Computed values

RbCaCl3 (space group P4/mbm), (100) surface, 11.0 Å film | LDA | theoretical band gap 4.56 eV
Y8RuCu2(110) surface (space group C2/m), t_film = 9.6 Å | r2SCAN | theoretical band gap 0.00 eV
Ba2CaRuO6(110) surface (space group Fm-3m), t_film = 8.8 Å | HISS (remark: not the ground state; doubtful: the run may have ended in a false, metastable or unconverged electronic or spin state) | theoretical band gap 0.00 eV
Bi3AsSe3(010) surface (space group P21/m), t_film = 4.2 Å | PBEsol | theoretical band gap 0.73 eV
PdSeI2(010) surface (space group P-1), t_film = 12.7 Å | MGGAC (remark: doubtful: so small a gap may close between the k-points) | theoretical band gap 0.04 eV
Rb2NiBr5(100) surface (space group I4mm), t_film = 11.1 Å | HSE06 | theoretical band gap 1.01 eV
IrCuZnGa(100) surface (space group I-4m2), t_film = 7.6 Å | r²SCAN+SOC | theoretical band gap 0.00 eV
TbRu2P2 (space group I4/mmm) | HISS | theoretical band gap 0.00 eV
PbGe2F6(010) surface (space group C2/m), t_film = 10.4 Å | HSE06 | theoretical band gap 4.76 eV
Pb3SeTe2(010) surface (space group C2/c), t_film = 6.7 Å | HISS | theoretical band gap 0.25 eV
Fe4CoPt3(100) surface (space group I4/mmm), t_film = 7.5 Å | HSE06 | theoretical band gap 0.00 eV
lead hafnate (PbHfO3) (space group R-3), (11-20) surface plane, t_film = 5.6 Å | HSE06 | theoretical band gap 4.01 eV; vs observed: bulk PbHfO3 (perovskite, Pbam): band gap = 3.4 eV (optical measurement)
Hf3S2SeTe3 (space group Cm), two-dimensional (2D) nanosheet, 1-layer | HSE06+D3(BJ) | theoretical band gap 0.36 eV
CaPd4Sn2 (space group I4/mcm) | r2SCAN | theoretical band gap 0.00 eV
Ba2SiTe4 (space group P21/m) | HSE06 | theoretical band gap 1.88 eV
Cs2LaBiSe4 (space group P2/m) | DD-RSH-CAM | theoretical band gap 2.61 eV
HfNi6Ge6(10-11) surface (space group P6/mmm), t_film = 3.8 Å | vdW-DF-cx | theoretical band gap 0.00 eV
B4P3N (space group Imm2) | LDA (remark: doubtful: the gap is so narrow that the bands may be crossed or inverted) | theoretical band gap 0.04 eV
SrIrRh2Ga4 (space group R-3m) | HISS | theoretical band gap 0.00 eV
BaScAuTe3(110) surface (space group Cmcm), t_film = 8.3 Å | HSEsol | theoretical band gap 1.57 eV
MoPt3Ni3 (space group P63/m), (0001) surface, 10.7 Å film | r2SCAN | theoretical band gap 0.00 eV
Ni3Fe(11-20) surface (space group R-3m), t_film = 6.2 Å | HSE12s | theoretical band gap 0.00 eV
YSc2Te4 (space group C2/m) | OFR2 | theoretical band gap 0.00 eV
La2Ir2Cu(100) surface (space group Immm), t_film = 6.4 Å | HSE06 | theoretical band gap 0.00 eV
Zr6O3N (space group R3) | r2SCAN | theoretical band gap 0.00 eV
ZrPd2Zn2 (space group P4/mbm) | HSE06 | theoretical band gap 0.00 eV
Sc2HfRu3(101) surface (space group P4/mmm), t_film = 12.1 Å | HSE06 | theoretical band gap 0.00 eV
ScHfAg(001) surface (space group Pnma), t_film = 18.1 Å | HSE06 | theoretical band gap 0.00 eV
BeHg2S3 (space group Cmc21) | optPBE-vdW | theoretical band gap 0.77 eV
Au2GaSn2(010) surface (space group Cmc21), t_film = 6.5 Å | HSE06 | theoretical band gap 0.00 eV
Hf2NbCN2 (space group I4mm) | HSEsol | theoretical band gap 0.00 eV
NaSO4(001) surface (space group P-1), t_film = 17.3 Å | HSE06 | theoretical band gap 6.74 eV